Formula, Symmetry, Case, Theory, Remark, Result, measured
Li2MoO3(TeO3), P21/c, -, HSE06+D3, -, "theoretical smallest direct band-gap energy E_g,dir 4.33 eV", -
stibiocolumbite (NbSbO4), -, -, r2SCAN0, -, length of lattice vector a 5.529 Å; cell parameter along the b axis 4.903 Å; lattice constant c 11.851 Å, "a = 5.557, b = 4.932, c = 11.795 Å (diffraction, on the paper's own axes)"
CaIrO3, Cmcm, -, r2SCAN0, -, "theoretical smallest direct band-gap energy E_g,dir 2.64 eV", -
iron trigallide (FeGa3), P4_2/mnm, single point on the r2SCAN geometry, r2SCANh, -, theoretical band gap 1.07 eV, -
B1 silver monofluoride, -, -, MS2, "the same as its TO mode, since it is a metal in this method", ω_LO(Γ) 187 cm-1, zone-centre LO phonon = 320 cm⁻¹ (NaCl structure)
hexagonal dinickel phosphide, -, -, vdW-DF3-opt2, -, total magnetic moment per atom 0.00 μB per atom, -
KInS2, C2/c, -, r2SCAN+D4, -, theoretical band gap 2.69 eV, -
α-SnS, Pnma, -, "PET-OMat (a learned potential that was trained on PBE), at its own relaxed structure and not DFT's", -, average volume per atom 25.6 A^3/atom, volume = 24.31 Å³/atom (diffraction)
defect chalcopyrite mercury selenogallate, I-4, -, DFT-PBEsol, -, length of lattice vector a 5.724 Å; lattice constant c 10.810 Å, "a = 5.715, c = 10.78 Å (defect chalcopyrite, 298 K)"
europium(III) tungstate (Eu2W3O12), C2/c, -, PBEsol+U, "on the crystal relaxed again in that, with a U of 8.8 eV on Eu and 6.2 eV on W", optical permittivity ε_opt 4.18, -
AlB2-type yttrium diboride, P6/mmm, -, "PET-OMATPES (a learned potential that was trained on r2SCAN), at its own relaxed structure and not DFT's", -, average volume per atom 12.2 A^3/atom, volume = 11.98 Å³/atom (diffraction)
Cs2CdSn3Se8, P2_12_12_1, geometry: r2SCAN-rVV10, r2SCAN0, -, "theoretical smallest direct band-gap energy E_g,dir 2.88 eV", band gap = 2.16 eV (orthorhombic)
rock-salt hafnium(III) nitride, Fm-3m, -, revPBE, -, bulk modulus 255 GPa, bulk modulus = 260 GPa
ferberite (ferrous tungstate), -, -, r2SCAN+D4, -, length of lattice vector a 4.668 Å; cell parameter along the b axis 5.709 Å; lattice constant c 4.950 Å; interaxial angle β 89.17 deg, "a = 4.725, b = 5.696, c = 4.95 Å (neutron powder diffraction, on the paper's own axes)"
NaVSi2O6, C2/c, -, PBE+D3, -, G (polycrystalline average) 67.5 GPa; polycrystalline Young's modulus E 169 GPa; Poisson coefficient ν in the isotropic approximation 0.252; elastic constant C11 221 GPa; elastic constant C12 88.0 GPa; elastic constant C13 52.3 GPa, -
"cobalt(II,III) sulfide (Co3S4)", Fd-3m, -, rVV10, in its own antiferromagnetic order, total magnetic moment per atom 0.00 μB per atom, -
C15 ZrFe2, Fd-3m, -, DFT-r2SCAN, -, average volume per atom 14.9 A^3/atom, volume = 14.83 Å³/atom (diffraction)
half-Heusler HfPdSn, -, -, r2SCANh, -, E_f -0.84 eV atom⁻¹, -
LiH, Fm-3m, -, revPBE, -, E_f -0.35 eV atom⁻¹, "formation enthalpy = -90.5 kJ/mol, or -0.469 eV/atom (298.15 K)"
BaFeF4, Cmc2_1, -, PBE+D3, -, theoretical band gap 0.54 eV, -
yttrium tetraboride (YB4), P4/mbm, -, BLYP, -, E_f -0.59 eV atom⁻¹, "formation enthalpy = -261.7 kJ/mol (UB4 type, 298 K, reaction calorimetry with Pt)"
hexagonal gallium mononitride, -, -, r2SCAN+D4, without LO-TO splitting, highest optical phonon frequency at Γ 706 cm-1, "highest zone-centre phonon = 692 cm⁻¹ (300 K, inelastic x-ray scattering)"
ZnS2, Pa-3, -, BEEF-vdW, -, length of lattice vector a 6.041 Å, a = 5.954 Å
Ti2InC, P6_3/mmc, -, SCAN, -, G (polycrystalline average) 107 GPa; polycrystalline Young's modulus E 257 GPa; Poisson coefficient ν in the isotropic approximation 0.198; elastic constant C11 310 GPa; elastic constant C12 73.0 GPa; elastic constant C13 60.8 GPa, -